Simulation summary

LaAgMg3In2 [No. 115] was studied in DFT (PBEsol), where its average DOS within approximately ±0.4 eV of the Fermi level equals 0.481 states/eV per atom, its GH equals 32.37 GPa, its Young's modulus E in the Hill approximation equals 80.36 GPa, its frequency of the highest optical mode at Γ in the computed cell equals 238.2 cm⁻¹, its E_mix (ref. LaAgIn5 and LaAgMg5, both P4/mmm) equals -89.61 meV/atom and its Hill-averaged Poisson ratio equals 0.241. RbMg4Sb3 [P4/mmm] (at 8 GPa) was studied in hybrid DFT (HSE06), where its calculated energy gap equals 0.70 eV. CuCdI3 [No. 12] was studied in N12-SX, where its calculated energy gap equals 2.29 eV. Within DFT (r2SCAN), Ni4Au [No. 166] (pressurized to 6 GPa) is found to have a unit cell dimension a of 2.597 angstrom, a lattice constant c of 30.60 angstrom, a density ρ of 12.04 g/cc, an average nearest-neighbor distance ⟨dNN⟩ of 2.449 angstrom, a d_min(Ni–first shell) of 2.412 angstrom and a maximum first-shell Ni–neighbour separation r_max of 2.708 angstrom. Within DFT (r2SCAN), Nb3W2Mo2 [No. 166] is found to have a phonon resistivity ρph perpendicular to c at T = 300 K of 5.435 micro-ohm cm, a phonon resistivity ρph parallel to c at T = 300 K of 6.247 micro-ohm cm, a total EPC strength λ of 0.259 and a conduction-electron mean free path at 300 K of 15.89 nm. Within DFT (r2SCAN), LiZnP [No. 216] (pressurized to 6 GPa) is found to have a volume per atom of 14.3 Å^3/atom. When LiZnP (F-43m) at ambient pressure is measured, the volume is 16.08 Å³/atom (diffraction). ordered Ta0.5Nb0.5F4 [No. 65] was studied in DFT (LDA), where its bulk modulus equals 75 GPa. Within r²SCAN+SOC, HfAg5 [No. 123] (under biaxial strain of +1% in the (001) plane) is found to have a volume per atom of 18.0 Å^3/atom. Cu [No. 225] was studied in MS-PBEl, where its volume per atom equals 11.4 Å^3/atom. Experiment gives Cu (Fm-3m) a volume of 11.60 Å³/atom (diffraction). Within AFQMC, NaHClF [No. 31] is found to have a cohesion energy of 3.286 eV atom⁻¹. Within hybrid DFT (HSE06), Li3HfZr2Se6 [P-31m] is found to have a calculated energy gap of 0.00 eV. Within HISS, TiS2 [No. 136] (remark: doubtful) is found to have a calculated energy gap of 0.66 eV. As measured, TiS2 (P-3m1) has a band gap of 0.3 eV (give or take 0.1, an indirect gap, at an unstated temperature, by angle-resolved photoemission, on a nearly stoichiometric sample).